DFT results

1. trigonal TiCrAlC (No. 164): PBE length of lattice vector a 2.963 Å, unit cell dimension c 13.12 Å, density ρ 4.624 g/cm^3, mean nearest-neighbour (NN) spacing 2.193 Å, shortest Cr nearest-neighbour distance 1.991 Å, longest center-to-vertex distance in the Cr coordination polyhedron 1.991 Å
2. tetragonal WTi2 (No. 139), (001) plane strained biaxially by +1.5%: TPSS electronic DOS in a window of about ±0.2 eV centered on the Fermi energy 1.754 states/eV per atom, Fermi-surface average of v_F 2.582 10⁵ m/s
3. Nb2Mo2SSe7 (P3m1), +0.8% uniaxial strain along [1-100]: GFN1-xTB (tight binding) average volume per atom 18.5 Å^3/atom
4. rhombohedral ordered Ga0.6Al0.4P0.4Sb0.6 (No. 160): PET-OMAD-S (machine-learned potential) modulus of rigidity (Hill average) 30.02 GPa, polycrystalline Young's modulus (Hill) 77.17 GPa, elastic constant C11 104.4 GPa, elastic constant C12 40.52 GPa, elastic constant C13 33.31 GPa, elastic constant C33 116.9 GPa
5. trigonal ordered Hf0.5Zr0.5S0.75Se1.25 (No. 156): PBE+D3(BJ) length of lattice vector a 3.684 Å, unit cell dimension c 23.78 Å, density ρ 6.121 g/cm^3, mean nearest-neighbour (NN) spacing 2.611 Å, shortest S nearest-neighbour distance 2.540 Å, longest center-to-vertex distance in the S coordination polyhedron 2.551 Å
6. W3Mo3Co7 (R3m), +2% uniaxial strain along [0001]: PBEsol length of lattice vector a 4.666 Å, unit cell dimension c 25.79 Å, density ρ 12.82 g/cm^3, mean nearest-neighbour (NN) spacing 2.472 Å, shortest Mo nearest-neighbour distance 2.654 Å, longest center-to-vertex distance in the Mo coordination polyhedron 3.003 Å
7. β-silicon nitride, initial symmetry P63/m: vdW-DF-cx energy relative to the I-43d phase -59.83 meV atom⁻¹
8. tetragonal LuBa2Cu3O6 (No. 123), (001) plane strained biaxially by -1.6%: r²SCAN length of lattice vector a 3.762 Å, unit cell dimension c 12.10 Å, density ρ 7.141 g/cm^3, mean nearest-neighbour (NN) spacing 2.043 Å, shortest Ba nearest-neighbour distance 2.721 Å, longest center-to-vertex distance in the Ba coordination polyhedron 2.954 Å; vs expt.: unstrained LuBa2Cu3O6 (P4/mmm): a = 3.84, c = 11.841 Å (diffraction)
9. BiSb5Te9, ultrathin sheet, -2% in-plane uniaxial strain perpendicular to the shortest lattice vector: PBE length of lattice vector a 4.352 Å, b 22.09 Å, mean nearest-neighbour (NN) spacing 3.039 Å, z_max − z_min of the atomic positions 7.551 Å, shortest Sb nearest-neighbour distance 2.978 Å, longest center-to-vertex distance in the Sb coordination polyhedron 3.223 Å
10. tellurium-I, (0001) biaxial strain, ε_∥ = +3.6%, ε_⊥ = 0: PET-OMAD-S+D3(BJ) (machine-learned potential) softest optical mode frequency at q = 0 (negative if unstable) 47.97 cm⁻¹
11. rhombohedral NiPtF6 (No. 148): PBEsol length of lattice vector a 4.909 Å, unit cell dimension c 13.57 Å, density ρ 6.468 g/cm^3, mean nearest-neighbour (NN) spacing 1.955 Å; vs expt.: a = 5.005 Å (X-ray diffraction), density 6.35 g/cm³ (LiSbF6 type, powder)
12. rock-salt CaO (Fm-3m): PBE calculated energy gap 3.63 eV; vs expt.: band gap 7.0 eV